compound  space group  case  lab value  theory  remark  result
α-As₂Te₃  -  (001)-plane biaxial strain: -1%  unstrained As2Te3 (C2/m): volume = 28.47 Å³/atom (diffraction)  PET-MAD-S 1.6+D3(BJ) (machine-learned potential)  -  volume 28.9 Å³ per atom
ordered RbCd₀.₅Zn₀.₅Sb  P-6m2, hexagonal  -  -  r2SCAN meta-GGA  -  calculated band gap 0.15 eV
Ba₃Cu₂O₅  Immm, orthorhombic  -  -  DFT (PBEsol)  -  bulk modulus 100 GPa
CuPt4Al5  P4/m  -  -  r2SCAN meta-GGA  -  volume 14.1 Å³ per atom
LaMnFePb₂  I-4m2, tetragonal  -  -  PET-OMat-S (machine-learned potential)  not the ground state  lowest optical phonon at the zone centre (negative if imaginary) -46.71 cm⁻¹
Ge3Si11  R3m  -  -  rev-vdW-DF2  -  formation energy 0.02 eV per atom
YZn3P3  P63/mmc  -  -  DFT (PBEsol)  without LO-TO splitting  highest zone-center phonon 360 cm⁻¹
TiHf₂Ge₆  C222, orthorhombic  -  -  DFT (PBEsol)  -  transverse speed of sound in a polycrystal 3.190 km/s; elastic Debye temperature 410.4 K
delafossite AgInO₂  -  uniaxial [11-20] strain of -1%  -  mBEEF  -  energy relative to the unstrained cell 0.934 meV/atom; uniaxial stress, positive in tension -1.435 GPa
Cd₇SeTe₆  R3m, rhombohedral  -  -  DFT (PBEsol)  -  lowest optical phonon at the zone centre (negative if imaginary) 16.55 cm⁻¹; mean lattice thermal conductivity at 300 K 4.191 W/(m K); lattice thermal conductivity across the c axis at 300 K 4.155 W/(m K); lattice thermal conductivity along the c axis at 300 K 4.264 W/(m K); mean lattice thermal conductivity at 300 K with a single isotope of each element 4.248 W/(m K)
CsRbOsO₂F₄  Cm, monoclinic  +3% biaxial strain in (001), no Poisson relaxation  -  SOGGA11  -  energy relative to the unstrained cell 3.147 meV/atom; mean in-plane stress, positive in tension 1.153 GPa
K2V2Br5Cl  Amm2  on the lattice of Rb2V2Br5Cl  -  PBEsol+DMFT  -  largest lasting moment of a d shell in the paramagnet 2.966 μB; largest instantaneous moment of a d shell 3.048 μB
ordered Hg₀.₄Zn₀.₆S₀.₂Se₀.₈  R3m, rhombohedral  -  -  DFT (PBEsol)  -  volume 24.1 Å³ per atom
ordered FrBa₀.₅Sr₀.₅F₃  Fm-3m, cubic  (111)-plane biaxial strain: +1%  -  DFT (PBEsol)  -  volume 23.6 Å³ per atom
tetragonal YC₂  I4/mmm, tetragonal  (001)-plane biaxial strain: -1%  unstrained YC2 (CaC2 type (C11a), body-centred tetragonal, I4/mmm): band gap = 0 eV (a metal, no gap)  SOGGA  -  calculated band gap 0.00 eV
La₂GdAl₃Te₆  P1, triclinic  -  -  DFT (PBEsol)  -  bulk modulus 55 GPa